DFT results

According to GGA-PBE, tetragonal TmNi10Ge2 (P4/nmm) has a lattice constant a of 8.220 Å and a lattice constant c of 4.746 Å.

At the PBE+U level, Mg2MnAs2O8 (P21/c) shows a lattice constant a of 5.384 Å, a lattice constant b of 8.673 Å, a lattice constant c of 9.260 Å and a β of the conventional cell of 119.9 °.

At the PBE+D3(BJ) level, trigonal Sn2SSe2Te (P3m1) (under 6 GPa) shows a lattice constant a of 3.680 Å, a lattice constant c of 11.72 Å, a density of 6.702 g/cm³, a mean distance to the nearest neighbour of 2.739 Å, a shortest distance from S to its first shell of neighbours of 2.603 Å and a longest distance from S to its first shell of neighbours of 2.603 Å.

At the DFT-LDA level, tetragonal CaCu2Si2 (I4/mmm) (under 6 GPa) shows a lattice constant a of 3.900 Å, a lattice constant c of 9.603 Å, a density of 5.079 g/cm³ and a mean distance to the nearest neighbour of 2.446 Å. As measured, CaCu2Si2 (I4/mmm) at ambient pressure has a = 4.04, c = 10 Å (diffraction).

At the GGA-PBEsol level, monoclinic CdHfSi2O7 (C2) (-0.8% isotropic strain within the (100) plane) shows a lattice constant a of 6.830 Å, a lattice constant b of 8.495 Å, a lattice constant c of 4.697 Å, a density of 5.726 g/cm³, a mean distance to the nearest neighbour of 1.720 Å and a shortest distance from Cd to its first shell of neighbours of 2.201 Å.

According to GGA-PBEsol, trigonal TaNbCN (P3m1) (+1.2% isotropic strain within the (11-20) plane) has a lattice constant a of 3.261 Å, a lattice constant c of 5.921 Å, a density of 9.262 g/cm³, a mean distance to the nearest neighbour of 2.032 Å, a shortest distance from Nb to its first shell of neighbours of 2.045 Å and a longest distance from Nb to its first shell of neighbours of 2.108 Å.

According to r²SCAN, hexagonal CSi5 (P-6m2) (+0.5% isotropic strain within the (0001) plane) has a lattice constant a of 3.594 Å, a lattice constant c of 18.04 Å, a density of 2.508 g/cm³, a mean distance to the nearest neighbour of 2.135 Å, a shortest distance from Si to its first shell of neighbours of 1.927 Å and a longest distance from Si to its first shell of neighbours of 2.354 Å.

According to GGA-PBEsol, rhombohedral CoNi3Si4 (R3) (-1% [0001] uniaxial strain) has a lattice constant a of 6.312 Å, a lattice constant c of 7.570 Å, a density of 6.625 g/cm³, a mean distance to the nearest neighbour of 2.328 Å, a shortest distance from Co to its first shell of neighbours of 2.283 Å and a longest distance from Co to its first shell of neighbours of 2.382 Å.

At the r²SCAN level, monoclinic SnGe2N4 (P21/m) (-0.5% isotropic strain within the (100) plane) shows a lattice constant a of 8.291 Å, a lattice constant b of 3.175 Å, a lattice constant c of 8.303 Å, a density of 5.551 g/cm³, a mean distance to the nearest neighbour of 1.862 Å and a shortest distance from N to its first shell of neighbours of 1.830 Å.

At the GGA-PBE level, monoclinic ordered Ge0.5Si0.5O2 (P2/c) (-1% isotropic strain within the (001) plane) shows a lattice constant a of 4.210 Å, a lattice constant b of 5.196 Å, a lattice constant c of 4.702 Å, a density of 5.321 g/cm³, a mean distance to the nearest neighbour of 1.799 Å and a shortest distance from Ge to its first shell of neighbours of 1.886 Å.

According to r²SCAN, monoclinic CdAl4O7 (C2/c) (+1.2% [100] uniaxial strain) has a lattice constant a of 12.79 Å, a lattice constant b of 8.839 Å, a lattice constant c of 5.411 Å, a density of 3.754 g/cm³, a mean distance to the nearest neighbour of 1.793 Å and a shortest distance from Al to its first shell of neighbours of 1.731 Å.

At the GGA-PBEsol level, Zr2AlN MAX phase shows a lattice constant a of 3.223 Å, a lattice constant c of 14.31 Å, a density of 5.762 g/cm³ and a mean distance to the nearest neighbour of 2.429 Å.

At the GGA-PBEsol level, tetragonal Zr2HfCN2 (I4/mmm) shows a lattice constant a of 3.231 Å, a lattice constant c of 13.74 Å, a density of 9.282 g/cm³ and a mean distance to the nearest neighbour of 2.276 Å.

At the GGA-PBE level, anti-NiAs-type niobium(III) nitride (under 15 GPa) shows a lattice constant a of 2.940 Å, a lattice constant c of 5.484 Å, a density of 8.649 g/cm³, a mean distance to the nearest neighbour of 2.182 Å, a shortest distance from N to its first shell of neighbours of 2.182 Å and a longest distance from N to its first shell of neighbours of 2.182 Å. When NbN (hexagonal) at ambient pressure is measured, the density is 8.4 g/cm³. When NbN (hexagonal, P63/mmc) at ambient pressure is measured, a = 2.968, c = 5.548 Å.

At the GGA-PBEsol level, orthorhombic Ag3Cu3SnSb (Pmm2) shows a lattice constant a of 4.460 Å, a lattice constant b of 5.796 Å, a lattice constant c of 5.074 Å, a density of 9.556 g/cm³ and a mean distance to the nearest neighbour of 2.759 Å.

According to GGA-PBE, antifluorite dimagnesium stannide (Fm-3m) (under 3 GPa) has a lattice constant a of 6.667 Å, a density of 3.751 g/cm³, a mean distance to the nearest neighbour of 2.887 Å, a shortest distance from Mg to its first shell of neighbours of 2.887 Å, a longest distance from Mg to its first shell of neighbours of 2.887 Å and a change in volume of -6.192 %. Experimentally, Mg2Sn (antifluorite, Fm-3m) at ambient pressure has a = 6.75 Å and a density of 3.53 g/cm³.

According to PBE+D3(BJ), monoclinic ordered W0.25Mo0.75Te2 (Pm) has a lattice constant a of 6.309 Å, a lattice constant b of 3.468 Å, a lattice constant c of 13.29 Å, a density of 8.546 g/cm³, a mean distance to the nearest neighbour of 2.726 Å and a β of the conventional cell of 94.11 °.

According to GGA-PBE, HgIn2Se4 (I-4) (+0.75% biaxial strain in the (001) plane) has a lattice constant a of 6.063 Å, a lattice constant c of 11.71 Å, a density of 5.753 g/cm³, a mean distance to the nearest neighbour of 2.655 Å, a shortest distance from In to its first shell of neighbours of 2.644 Å and a longest distance from In to its first shell of neighbours of 2.644 Å. When unstrained HgIn2Se4 (defect chalcopyrite, I-4) is measured, the density is 6.3 g/cm³. When unstrained HgIn2Se4 (I-4) is measured, a = 5.764, c = 11.8 Å.

According to GGA-PBEsol, Heusler Co2MnGa (Fm-3m) (under 8 GPa) has a lattice constant a of 5.570 Å, a density of 9.323 g/cm³, a mean distance to the nearest neighbour of 2.412 Å, a shortest distance from Mn to its first shell of neighbours of 2.412 Å, a longest distance from Mn to its first shell of neighbours of 2.412 Å and a change in volume of -3.322 %. As measured, Co2MnGa (L21 full Heusler, Fm-3m) at ambient pressure has a = 5.77 Å (300 K, powder XRD).

According to GGA-PBEsol, monoclinic ordered W0.5Mo0.5Si2 (P2) (+1.6% isotropic strain within the (010) plane) has a lattice constant a of 6.692 Å, a lattice constant b of 4.543 Å, a lattice constant c of 8.054 Å, a density of 7.978 g/cm³, a mean distance to the nearest neighbour of 2.586 Å and a shortest distance from Si to its first shell of neighbours of 2.580 Å.

According to r²SCAN, LaLuY2O6 (Pm) (-3% uniaxial strain along [010]) has a lattice constant a of 5.900 Å, a lattice constant b of 3.562 Å, a lattice constant c of 6.692 Å, a density of 6.946 g/cm³, a mean distance to the nearest neighbour of 2.264 Å and a shortest distance from O to its first shell of neighbours of 2.161 Å.

According to GGA-PBE, Mo6Mn6P7 (P-6) has a lattice constant a of 9.362 Å and a lattice constant c of 3.307 Å.

At the GGA-PBEsol level, monoclinic ordered TiGe0.5Si1.5 (P2/c) (+2% isotropic strain within the (001) plane) shows a lattice constant a of 4.910 Å, a lattice constant b of 8.443 Å, a lattice constant c of 4.920 Å, a density of 4.750 g/cm³, a mean distance to the nearest neighbour of 2.550 Å and a shortest distance from Ti to its first shell of neighbours of 2.556 Å.

At the GGA-PBE level, tetragonal KInSe2 (I-42d) (+2% isotropic strain within the (001) plane) shows a lattice constant a of 7.722 Å, a lattice constant c of 9.277 Å, a density of 3.745 g/cm³, a mean distance to the nearest neighbour of 2.815 Å, a shortest distance from K to its first shell of neighbours of 3.364 Å and a longest distance from K to its first shell of neighbours of 3.364 Å.

According to PBE+U, VFeF6 (P42/mcm) has a lattice constant a of 4.696 Å and a lattice constant c of 8.080 Å.

According to PBE+D3(BJ), CdCl2 (R-3m) (-1% biaxial strain in the (0001) plane) has a lattice constant a of 3.818 Å, a lattice constant c of 17.75 Å, a density of 4.077 g/cm³, a mean distance to the nearest neighbour of 2.645 Å, a shortest distance from Cd to its first shell of neighbours of 2.645 Å and a longest distance from Cd to its first shell of neighbours of 2.645 Å. Measurements on unstrained CdCl2 (CdCl2 type, R-3m) find a = 3.85, c = 17.46 Å. Measurements on unstrained CdCl2 (R-3m) find a density of 4.08 g/cm³.

At the r²SCAN level, rhombohedral ordered PdSe0.75S1.25 (R3) (+0.8% isotropic strain within the (0001) plane) shows a lattice constant a of 8.644 Å, a lattice constant c of 10.34 Å, a density of 6.126 g/cm³, a mean distance to the nearest neighbour of 2.277 Å, a shortest distance from Se to its first shell of neighbours of 2.218 Å and a longest distance from Se to its first shell of neighbours of 2.218 Å.

At the GGA-PBE level, tetragonal barium ferroniobate (Ba2FeNbO6) (P4/mmm) (+3% isotropic strain within the (001) plane) shows a lattice constant a of 4.161 Å, a lattice constant c of 8.214 Å, a density of 6.065 g/cm³, a mean distance to the nearest neighbour of 2.188 Å, a shortest distance from Nb to its first shell of neighbours of 1.950 Å and a longest distance from Nb to its first shell of neighbours of 2.080 Å.

According to rev-vdW-DF2, moncheite (platinum ditelluride) has a lattice constant a of 4.074 Å, a lattice constant c of 5.236 Å, a density of 9.935 g/cm³ and a mean distance to the nearest neighbour of 2.721 Å. In the lab, it shows a = 4.026, c = 5.221 Å (Cd(OH)2 type, 293 K, X-ray powder diffraction) and a density of 10.16 g/cm³ (moncheite).

According to GGA-PBEsol, triphylite (lithium iron(II) phosphate) (+1.5% [100] uniaxial strain) (remark: not the ground state) has a lattice constant a of 10.38 Å, a lattice constant b of 5.940 Å, a lattice constant c of 4.662 Å, a density of 3.644 g/cm³, a mean distance to the nearest neighbour of 1.694 Å and a shortest distance from P to its first shell of neighbours of 1.532 Å. In experiments on LiFePO4 (Pnma), a = 10.324, b = 6.006, c = 4.69 Å (293 K, diffraction, on the paper's own axes). In experiments on unstrained LiFePO4 (Pnma), the density is 3.5 g/cm³.

At the GGA-PBE level, tetragonal HfZrGe2O8 (I-4) (+1% isotropic strain within the (001) plane) shows a lattice constant a of 4.950 Å, a lattice constant c of 10.55 Å, a density of 6.974 g/cm³, a mean distance to the nearest neighbour of 1.863 Å, a shortest distance from Hf to its first shell of neighbours of 2.154 Å and a longest distance from Hf to its first shell of neighbours of 2.270 Å.

According to GGA-PBEsol, rhombohedral ordered InP0.5Sb0.5 (R3m) has a lattice constant a of 4.373 Å, a lattice constant c of 21.55 Å, a density of 5.336 g/cm³ and a mean distance to the nearest neighbour of 2.616 Å.